Simulation summary

LDA predicts that FeB-type TiSi [Pnma] has a volume of 14.2 Å³ per atom.

r2SCAN gives Ge2Sb2SeSTe3 [Cm] a volume of 30.2 Å³ per atom.

PBEsol gives NiAgAsBr [R3m] (pressurized to 4.5 GPa) a calculated band gap of 0.00 eV.

r2SCAN gives PbCO4 [P4/nbm] a density of states within about 0.4 eV of the Fermi level of 0.665 states/eV per atom.

PBEsol predicts that VTiO4 [Cmmm] (-1.2% (100) biaxial strain) has a lattice constant a of 6.469 Å, a lattice constant b of 6.424 Å, a lattice constant c of 2.842 Å, a density of 4.578 g/cm³, a mean distance to the nearest neighbour of 1.908 Å and a shortest distance from V to its first shell of neighbours of 1.892 Å.

PET-OMAD-S (machine-learned potential) predicts that MoWS6 [P4/mmm] (remark: without LO-TO splitting) has a highest zone-center phonon of 488 cm⁻¹.

MACE-MPA-0 (machine-learned potential) predicts that Sc2GeTiO7 [Cm] has a shear modulus (Hill average) of 51.17 GPa, a Young's modulus (Hill average) of 136.5 GPa, a Poisson's ratio (Hill average) of 0.334, a longitudinal speed of sound in a polycrystal of 7.456 km/s, a transverse speed of sound in a polycrystal of 3.724 km/s and an elastic Debye temperature of 526.5 K.

SevenNet-0 (machine-learned potential) predicts that TiSi2O6 [C2] (pressurized to 7.5 GPa) has a volume of 12.3 Å³ per atom.

PBEsol gives Cs2FCl [P4/mbm] a hole mass (harmonic mean over directions) of 1.284 m_e.

r2SCAN gives TlRbSn2I6 [P4/mmm] (on the lattice of CsRbSn2I6) a calculated band gap of 0.64 eV.

PBEsol gives SnO2 [P3221] a calculated band gap of 1.79 eV. In the lab, SnO2 (phase not stated) shows a band gap of 3.5 eV (before swift heavy ion irradiation).

PBE gives Al6SiGe [P-6m2] (+3% uniaxial strain along [1-100], other dimensions held) (remark: doubtful: the k-mesh, or the interpolation on it, may be too coarse) a density of states within about 0.2 eV of the Fermi level of 0.455 states/eV per atom.

GFN1-xTB (tight binding) gives fcc Ir [Fm-3m] a shear modulus (Hill average) of 107.4 GPa, a Young's modulus (Hill average) of 276.0 GPa, an elastic constant C11 of 351.4 GPa, an elastic constant C12 of 144.6 GPa, an elastic constant C44 of 110.2 GPa and a Poisson's ratio (Hill average) of 0.285. Experimentally, Ir (Fm-3m) has a shear modulus of 210 GPa (fcc, 293 K), a Young's modulus of 520 GPa (fcc), a C11 of 580 GPa (single crystal, 300 K), a C12 of 242 GPa (single crystal, 300 K), a C44 of 256 GPa (single crystal, 300 K) and a Poisson's ratio of 0.26 (fcc, 298 K, annealed).

rev-vdW-DF2 predicts that Sn4SSeTe6 [P3m1] (with the lattice vectors of Mo4SSeTe6) has a mean distance to the nearest neighbour of 2.935 Å and a mean distance from the Sn site to its 6 nearest neighbours of 2.979 Å.

PBE gives Ca6AuAl [C2/m] a density of states within about 0.2 eV of the Fermi level of 1.017 states/eV per atom.

r2SCAN predicts that O3-type NaCrS2 [R-3m] (remark: without LO-TO splitting) has a highest zone-center phonon of 343 cm⁻¹.

AM05 predicts that MgCoO3 [R-3] has a largest spin moment on one atom of 0.724 μB.

PBEsol gives AlBaBO3F2 [P-62c] a volume of 12.0 Å³ per atom. In experiments on AlBaBO3F2 (P63/m), the volume is 12.12 Å³/atom (diffraction).

PBE gives Zn2CrTe3 [Imm2] (pressurized to 6 GPa) a lattice constant a of 4.137 Å, a lattice constant b of 12.65 Å, a lattice constant c of 6.135 Å, a density of 5.853 g/cm³, a mean distance to the nearest neighbour of 2.583 Å and a shortest distance from Te to its first shell of neighbours of 2.574 Å.

r2SCAN gives GaScO3 [Pm-3m] a density of states within about 0.2 eV of the Fermi level of 0.815 states/eV per atom.

PBEsol predicts that antiperovskite AlTi3N (remark: without LO-TO splitting) has a highest zone-center phonon of 649 cm⁻¹.

PBE+D3(BJ) gives Sn2S3Se [Cm] (ordered, space group Cm, 42% unlike pairs) a density of 4.921 g/cm³, a mean distance to the nearest neighbour of 2.604 Å, a lattice constant a of 24.28 Å, a lattice constant b of 3.708 Å, a lattice constant c of 6.412 Å and a β of the conventional cell of 105.2 °.

r2SCAN+D3(BJ) predicts that 3R-WS2 [R3m] (-2.25% biaxial strain in the (0001) plane) has a volume of 17.4 Å³ per atom. Experimentally, unstrained WS2 (R3m) has a volume of 17.74 Å³/atom (diffraction).

PBEsol gives Na2GeO3 [Cmc21] (pressurized to 5 GPa) a volume of 13.0 Å³ per atom. As measured, Na2GeO3 (Cmc21) at ambient pressure has a volume of 13.83 Å³/atom (diffraction).